Computed values

| Compound | Symmetry | expt. | Functional | Remark | K/G | v_l [km/s] | Shear sound velocity [km/s] | Mean sound speed [km/s] | Characteristic Debye temperature Θ [K] | Theoretical minimum κ_L [W/(m·K)] |
|---|---|---|---|---|---|---|---|---|---|---|
| tetragonal Ir₂TiHfSr | #119 | - | r²SCAN | metallic, and in good metals electrons carry most of the heat | 4.69 | 3.81 | 1.55 | 1.76 | 188 | 0.50 |
| tetragonal RhLa₃Se₂ | #139 | - | r²SCAN+rVV10 | metallic, and in good metals electrons carry most of the heat | 2.15 | 4.06 | 2.18 | 2.43 | 239 | 0.51 |
| hexagonal BiAl₅Ba₅ | #187 | - | r²SCAN | metallic, and in good metals electrons carry most of the heat | 1.47 | 3.53 | 2.11 | 2.33 | 217 | 0.42 |
| hcp Tb | - | longitudinal speed of sound 2.94 km/s, transverse speed of sound 1.69 km/s, Debye temperature 175 K (calorimetric) | r²SCAN | metallic, and in good metals electrons carry most of the heat | 1.53 | 3.07 | 1.81 | 2.01 | 187 | 0.36 |
| Mo2CoIr5 | Amm2 | - | r²SCAN | metallic, and in good metals electrons carry most of the heat | 1.87 | 5.64 | 3.15 | 3.51 | 433 | 1.1 |
| Sc4SiC2Bi | P-6m2 | - | r²SCAN | metallic, and in good metals electrons carry most of the heat | 1.60 | 6.02 | 3.52 | 3.90 | 446 | 1.1 |
| monoclinic CuTeSe₄ | #13 | - | r²SCAN+rVV10 | metallic, and in good metals electrons carry most of the heat | 2.32 | 3.16 | 1.66 | 1.85 | 188 | 0.42 |
| rhombohedral AlCuP₂S₆ | #146 | - | r²SCAN+rVV10 | - | 1.63 | 4.85 | 2.82 | 3.12 | 344 | 0.80 |
| monoclinic Bi₅In₄ | #12 | - | r²SCAN+rVV10 | metallic, and in good metals electrons carry most of the heat | 3.59 | 2.68 | 1.21 | 1.36 | 129 | 0.29 |
| Y3Zn2Ga9 | Immm | - | r²SCAN | metallic, and in good metals electrons carry most of the heat | 1.75 | 4.66 | 2.65 | 2.95 | 333 | 0.80 |
| LiTiTe2 | P-3m1 | - | r²SCAN | - | 1.51 | 3.73 | 2.21 | 2.45 | 253 | 0.55 |
| tetragonal Ti₃ScAs₂ | #107 | - | r²SCAN | metallic, and in good metals electrons carry most of the heat | 1.66 | 6.36 | 3.67 | 4.08 | 473 | 1.2 |
| tetragonal CuPt₄Pd | #123 | - | r²SCAN | metallic, and in good metals electrons carry most of the heat | 3.63 | 4.23 | 1.90 | 2.14 | 261 | 0.75 |
| MnB2O4 | C2/c | - | r²SCAN+U | - | 2.59 | 7.70 | 3.89 | 4.36 | 637 | 2.1 |
| rhombohedral Ta₃Zn₂Bi₃O₁₄ | #166 | - | r²SCAN | - | 2.13 | 5.57 | 2.99 | 3.34 | 425 | 1.2 |
| EuPtGe3 | I4mm | - | r²SCAN | metallic, and in good metals electrons carry most of the heat | 2.54 | 3.93 | 2.00 | 2.24 | 245 | 0.60 |